Task: estimate the DFT-PBEsol result for BaSrPo2 in P4/mmm.
Answer: Θ_D (elastic) 155.8 K

Task: estimate the DFT-PBEsol result for a neutral Cu vacancy defect in CuNi in R-3m (36-atom cell, Ni-rich).
Answer: E_f 1.4 eV

Task: estimate the DFT-PBEsol result for Ba2IrCuO6 in I4/m (remark: doubtful).
Answer: near-Fermi-level density of states (DOS, window half-width ≈ 0.4 eV) 0.835 states/eV per atom, highest spin magnetic moment among all atomic sites 0.000 μ_B and spin polarization near the Fermi level 22.43 %

Q: What does DFT-r2SCAN give for the (100) surface of Cu2SnS3 in Cmc21 (17.0 Å film)?
A: The IP is 5.0 eV.
Experiment gives Cu2SnS3 (Cc) an ionisation energy of 5.18 eV (powder, photoemission yield spectroscopy).

Q: What does DFT-HSE06 give for Hg incorporated on the Na sublattice (site 1 of 2) in IrLiNa2Cl6 in R3 (1 in 8)?
A: The calculated largest spacing between adjacent energy levels near the Fermi level is 1.785 eV, the calculated E_LUMO − E_HOMO is 1.049 eV, the total spin moment m_s of the cell is 1 μ_B and the highest spin magnetic moment among all atomic sites is 0.465 μ_B.

Task: estimate the DFT-HSE06 result for a (110) film of MgPd2Cu (about 11 Å thick, with Al for the outermost Cu).
Answer: work function φ 4.3 eV

Task: estimate the DFT (LDA) result for a neutral S vacancy (site 4 of 5) in Cd7HgS7Se in Cm (32-atom cell, from the pure elements) (remark: doubtful: it includes the strain energy of another functional's geometry).
Answer: E_f 3.1 eV

Task: estimate the DFT (LDA) result for Zn incorporated on the Si sublattice in Mn5Si3-type Zr5Si3 in P63/mcm (1 in 12).
Answer: near-Fermi-level density of states (DOS, window half-width ≈ 0.4 eV) 0.571 states/eV per atom

Task: estimate the PET-MAD-S 1.6 (machine-learned potential) result for Ga4InAsSb4 in Imm2.
Answer: volume 29 Å3/atom

Q: What does DD-r2SCANH give for a neutral Te vacancy defect (site 2 of 7) in Zn4Cd3Te7 in P1 (42-atom cell)?
A: The calculated largest spacing between adjacent energy levels near the Fermi level is 2.268 eV and the calculated E_LUMO − E_HOMO is 2.268 eV.

Q: What does DFT-HSE06 give for Ag3RbSe2 in C2/m?
A: The density is 6.094 g cm⁻³, the mean nearest-neighbour distance is 2.773 angstrom, the a-axis lattice constant is 16.82 angstrom, the b-axis length is 4.447 angstrom, the lattice parameter c is 9.070 angstrom and the lattice parameter β (conventional cell) is 114.4 deg.
In experiments on it, a = 16.654, b = 4.407, c = 8.854 Å (diffraction, on the paper's own axes).

Q: What does DFT-r2SCAN give for AlIn2PSbAs in Pm?
A: The average bond length from As to its 4 closest atoms is 2.618 angstrom and the average bond length from Sb to its 4 closest atoms is 2.737 angstrom.

Q: What does HSE06+D3 give for Sn3MgO4 in C2/m?
A: The a-axis lattice constant is 9.612 angstrom, the b-axis length is 10.73 angstrom, the lattice parameter c is 7.165 angstrom, the density is 5.324 g cm⁻³, the mean nearest-neighbour distance is 2.090 angstrom and the lattice parameter β (conventional cell) is 131.4 deg.

Q: What does DFT-r2SCAN give for Cu2P in Fm-3m?
A: The near-Fermi-level density of states (DOS, window half-width ≈ 0.2 eV) is 0.384 states/eV per atom and the ⟨v_F⟩ is 7.916 10⁵ m/s.

Q: What does DFT-PBEsol give for Cd2ZnMgO4 in Pmmm?
A: The density is 6.774 g cm⁻³, the mean nearest-neighbour distance is 2.257 angstrom, the a-axis lattice constant is 3.208 angstrom, the b-axis length is 4.523 angstrom, the lattice parameter c is 6.395 angstrom and the average bond length from Cd to its 6 closest atoms is 2.264 angstrom.

Task: estimate the rev-vdW-DF2 result for RuLa in P63/mmc.
Answer: near-Fermi-level density of states (DOS, window half-width ≈ 0.2 eV) 0.522 states/eV per atom and ⟨v_F⟩ 5.935 10⁵ m/s

Task: estimate the DFT-PBEsol result for a neutral O interstitial in GaScO3 in P63/mmc (30-atom cell).
Answer: greatest distance moved by any host atom 0.583 angstrom

Q: What does PET-MAD-S 1.6 (machine-learned potential) give for Sb substituting for Y in YSi2 in P6/mmm (1 in 8)?
A: The substitution energy is 4.5 eV.

Q: What does HSE03 give for CrGeO4(1 1 0) surface in I41md (8.8 Å film) (remark: doubtful)?
A: The electron affinity is 8.0 eV.

Q: What does DFT-PBEsol give for Cd incorporated on the In sublattice in InNiRhZr in F-43m (1 in 8)?
A: The near-Fermi-level density of states (DOS, window half-width ≈ 0.4 eV) is 0.775 states/eV per atom.

Q: What does SevenNet-0 (machine-learned potential) give for MnGa3 in Fmmm?
A: The volume is 15 Å3/atom.

Task: estimate the PBEsol+DMFT result for Nb incorporated on the Ta sublattice in L10 IrTa (12.5% Nb).
Answer: long-time d-shell moment in the paramagnet (maximum over sites) 0.076 μ_B and largest instantaneous d-shell magnetic moment 1.694 μ_B

Task: estimate the DFT-r2SCAN result for a (100)-oriented slab of NiPd2Pt2Fe4 (about 11 Å thick (on the ordered crystal's own axes), with Ag for the outermost Pd).
Answer: calculated bandgap energy 0.0 eV

Task: estimate the r2SCAN+SOC result for Au incorporated on the Pt sublattice in L12 Pt3Ti (1 in 24).
Answer: near-Fermi-level density of states (DOS, window half-width ≈ 0.4 eV) 0.846 states/eV per atom